Calculated properties

ordered GaAs<sub>0.5</sub>Sb<sub>0.5</sub> [#156] was studied in SevenNet-0 (machine-learned potential) (remark: without LO-TO splitting), where its highest phonon wavenumber at q = 0 (without LO–TO splitting) equals 198 cm⁻¹.

the scandium aluminum nitride Sc<sub>4</sub>Al<sub>3</sub>N<sub>7</sub> [#166] (-1.5% (0001) biaxial strain) was studied in DFT (r2SCAN), where its reciprocal of the direction-averaged inverse hole effective mass equals 0.463 m_e, its E(ε) − E(0) equals 8.661 meV per atom and its mean biaxial stress (tension positive) equals -9.085 GPa.

the magnesium indium aluminum oxide MgInAlO<sub>4</sub> [#160] (pressurized to 1.5 GPa) was studied in DFT-PBEsol, where its calculated minimum direct band gap equals 2.841 eV.

L12 AgPt<sub>3</sub> [#221] (-1.5% strain applied along the [001] axis) was studied in DFT-PBEsol, where its average volume per atom equals 15 A^3/atom. Experimentally, unstrained AgPt3 (Pm-3m) has a volume of 14.83 Å³/atom (diffraction).

Within DFT (LDA), cubic BaZrO3 [Pm-3m] (started as P4mm) is found to have an average volume per atom of 14 A^3/atom. As measured, it has a volume of 14.73 Å³/atom (diffraction).

Sn7Si [P3m1] (+1.5% biaxial strain in the (10-10) plane, other dimensions held) was studied in PBE0 (remark: doubtful: the step to a band edge, which was taken from another method's bands, may not hold here), where its calculated band gap equals 0.3 eV.

Within DFT-PBEsol, the manganese zinc sulfide MnZnS<sub>2</sub> [#164] (remark: not the ground state) is found to have a formation energy from the elements of -0.5 eV per atom.

the Mn-Ir-Au compound MnIr<sub>2</sub>Au [#25] (with the lattice vectors of MnCo<sub>2</sub>Au) was studied in DFT (LDA), where its calculated band gap equals 0.0 eV.

Within MACE-MPA-0 (machine-learned potential), the gallium aluminum antimonide Ga<sub>5</sub>AlSb<sub>6</sub> [#156] is found to have an average volume per atom of 30 A^3/atom.

Within DFT (LDA), Ga<sub>3</sub>InN<sub>3</sub>Sb [#156] (+1% (0001) biaxial strain) is found to have a DOS within ~0.2 eV of E<sub>F</sub> of 0.157 states/eV per atom.

the Ti-Sn compound Ti<sub>3</sub>Sn [#221] ([001] axis strained by +1.5%, remaining dimensions unchanged) was studied in DFT-PBE, where its average distance from each atom to its closest neighbor equals 2.944 Å, its minimum first-shell distance around Ti equals 2.944 Å and its maximum distance from Ti to its first-shell neighbors equals 2.966 Å.

ordered MoS<sub>0.5</sub>Se<sub>1.5</sub> [#156] (-0.75% (0001) biaxial strain) was studied in DFT (LDA), where its average volume per atom equals 18 A^3/atom.